ZnAgCeAs2 [P3m1], (11-20)-oriented surface, 6.5 Å thick film | DFT (PBE) | ionization energy 3.61 eV
tetragonal GaAgS2, (110)-oriented surface, 4.0 Å thick film | DFT-LDA | ionization energy 6.50 eV
theta-Al2O3, (100)-oriented surface, 17.4 Å thick film | PBEsol+D3 | ionization energy 6.95 eV
ordered SbCl1.5I1.5 [P31m], freestanding sheet, 1 monolayer | revPBE+D3(BJ) (remark: doubtful) | ionization energy 6.59 eV
ordered LaNI0.5Br0.5, freestanding sheet | r2SCAN+D4 (remark: doubtful) | ionization energy 5.29 eV
ferruccite (NaBF4) [Cmcm], (001) surface, 13.8 Å film | PBE+D3(BJ) | ionization energy 9.20 eV
In2GaAs3 [P3m1], (11-20) surface, 6.3 Å film | DFT (PBEsol) | ionization energy 4.97 eV
MgO [Fm-3m], (001)-oriented surface, 6.3 Å thick film | DFT (PBE) | ionization energy 5.04 eV [measured: MgO (Fm-3m): ionisation energy 9.1 eV (UPS)]
ordered Mg0.5Zn0.5O [Pmc2_1], (010)-oriented surface, 16.8 Å thick film | r2SCAN+rVV10 | ionization energy 5.17 eV
α-quartz SiO2 [P3221], (0001) surface, 7.3 Å film | DFT (PBE) | ionization energy 8.23 eV [measured: SiO2 (amorphous): ionisation energy 9.4 eV]
CuAuLi4Sb2 [R3m], (11-20)-oriented surface, 11.3 Å thick film | DFT (PBEsol) | ionization energy 3.65 eV
B1 CaSe, (110)-oriented surface, 10.5 Å thick film | DFT (PBE) | ionization energy 4.30 eV
chalcopyrite MgSiP2 [I-42d], (110)-oriented surface, 12.2 Å thick film | DFT (PBEsol) | ionization energy 5.47 eV
CdZnS2 [P3m1], (11-20) surface, 5.9 Å film | PBEsol+D3(BJ) | ionization energy 6.17 eV
γ-GaSe, freestanding sheet, 1 monolayer | r2SCAN+D4 | ionization energy 6.05 eV [measured: GaSe (phase not stated): ionisation energy 5.4 eV]
AlBN2, slab cut parallel to the (11-20) plane, thickness t ≈ 7 Å (ordered-cell indices), In substitution at the outermost Al sites | DFT (PBEsol) | ionization energy 4.13 eV
MoCaS2Cl [I-4m2], (100)-oriented surface, 7.6 Å thick film | DFT-LDA | ionization energy 5.26 eV
gamma-SnF2, (001)-oriented surface, 12.4 Å thick film | DFT-LDA | ionization energy 6.00 eV
SnLi2N2 [P-3m1], (11-20)-oriented surface, 6.5 Å thick film | revPBE+D3(BJ) | ionization energy 4.19 eV
Al3NPAs [P3m1], (11-20)-oriented surface, 5.5 Å thick film | DFT (PBE) | ionization energy 5.10 eV
V2O5, slab cut parallel to the (010) plane, ≈12-Å-thick layer | DFT (PBEsol) | ionization energy 6.66 eV
ordered InSe0.5S0.5, Sb replacing Se (SbSe) in a sheet, with 11.1% antimony and -1.2% equibiaxial strain in the sheet plane | HSEsol (remark: doubtful) | ionization energy 5.94 eV
B1 LiH, (001)-oriented surface, 4.0 Å thick film | r2SCAN meta-GGA | ionization energy 4.31 eV
zinc-blende CdTe [F-43m], (110) surface, 4.6 Å film | HSE06@PBE | ionization energy 5.76 eV [measured: ionisation energy 5.78 eV ((110) face, photothreshold)]
InGa2AsSb2 [P3m1], (11-20) surface, 4.4 Å film | DFT (PBE) | ionization energy 4.99 eV
TiSnS4 [Imma], (110) surface, 7.5 Å film | DFT (PBEsol) | ionization energy 6.10 eV
zinc-blende GaP, (110)-oriented surface, 11.7 Å thick film | DFT (PBE) | ionization energy 5.33 eV [measured: ionisation energy 6.01 eV ((110) face)]
NbVO4 [Imm2], (100)-oriented surface, 4.0 Å thick film | DFT (PBE) | ionization energy 4.26 eV
GeSiN2O [Cm], (010)-oriented surface, 4.5 Å thick film | PBE+D3(BJ) | ionization energy 6.20 eV
Ge5Si [Imm2], (010)-oriented surface, 18.2 Å film with H-terminated surfaces | PW91 | ionization energy 4.31 eV
InTe [P-6m2], freestanding sheet, number of layers: 2 | PBE+D3(BJ) | ionization energy 5.04 eV
ordered AlP0.6As0.4, slab cut parallel to the (100) plane, thickness ≈ 8 Å, indexed as {110} in the underlying cubic cell, N substituted for the outermost As | DFT (PBE) | ionization energy 5.17 eV